Compound	Space group	System	Functional	Remark	Result	experimental value
Na2Pt3O4	Immm	on the lattice of Na2Pd3O4	HSE	-	calculated smallest direct gap 1.808 eV	-
C5N4	R3c, no. 161	+3% (11-20) biaxial strain	r2SCAN+D3(BJ)	-	onset of strong absorption (10 per μm) 6.486 eV; reflectance at 589 nm 7.144 %; refractive index at 589 nm 1.730; extinction coefficient at 589 nm 0.000; refractive index at 193 nm 2.587; extinction coefficient at 193 nm 0.111	-
K2LiP	Cmcm, no. 63	-	GGA-PBEsol	without LO-TO splitting	highest zone-center phonon frequency 523 cm-1	-
AuCu2Li	I-4m2, no. 119	+2.4% biaxial strain parallel to (110), zero out-of-plane strain	vdW-DF3-opt1	-	density of states within about 0.2 eV of the Fermi level 0.268 states/eV per atom; mean Fermi velocity 9.731 10⁵ m/s; energy relative to the unstrained cell 9.449 meV/atom; mean in-plane stress, positive in tension 5.546 GPa	-
POF	P21, no. 4	uniaxial [001] strain of +2.4%	GLLB-SC	-	mean electron effective mass 1.61 m_e	-
magnesium sulphide	F-43m, no. 216	-	r²SCAN	-	energy relative to the P3m1 structure 2.29 meV/atom	-
Rb2SiAsP	Ima2, no. 46	constrained to the K2SiAsP lattice	LAK	-	mean electron effective mass 0.68 m_e	-
ScCr2AlO6	R3, no. 146	uniaxial [0001] strain of -0.8%	PBEsol+DMFT	-	largest lasting moment of a d shell in the paramagnet 2.912 μB; largest instantaneous moment of a d shell 3.056 μB	-
Na3RhO4	I4/mmm, no. 139	-	r²SCAN	-	formation energy -1.2 eV/atom	-
MnPd4	P-1	+1% uniaxial strain along [010], other dimensions held	LDA	-	net magnetic moment 0.0 μB/atom	-
zirconium diselenide	R-3m, no. 166	-	rev-vdW-DF2	doubtful: two programs disagree under rev-vdW-DF2	calculated band gap 0.1 eV	ZrSe2 (P-3m1): band gap = 1.12 eV (single crystal, optical absorption)
ScAg5	C2/m, no. 12	-	r2SCAN+SOC	-	density of states within about 0.2 eV of the Fermi level 0.454 states/eV per atom	-